DFT results

| Formula | Space group | System | Functional | Volume [Å³/atom] | experimental value |
|---|---|---|---|---|---|
| ThSi2-type YSi2 | - | - | PET-OMat-S (machine-learned potential) | 19 | YSi2 (P6/mmm): volume 17.71 Å³/atom (diffraction) |
| C2H6N10O2 | P-1, no. 2 | +1% (001) biaxial strain | r2SCAN+D3(BJ) | 9 | unstrained C2H6N10O2 (P-1): volume 8.77 Å³/atom (298 K, diffraction) |
| CuInSn | F-43m, no. 216 | - | DFT (r2SCAN) | 21 | - |
| UPS | I4/mmm, no. 139 | - | N12 | 18 | UPS (P4/nmm): volume 19.34 Å³/atom (diffraction) |
| MgMn4Ga3 | R-3m, no. 166 | - | PET-OMat-S (machine-learned potential) | 14 | - |
| Sc6C2N | C2/m | - | PET-OMat-S (machine-learned potential) | 17 | - |
| Ga2SnTe | I-42d, no. 122 | - | PET-OMat-S (machine-learned potential) | 31 | - |
| La4IrRh3Au2 | Cm, no. 8 | under uniaxial strain of +1.5% in the [100] direction | hybrid DFT (HSE06) | 23 | - |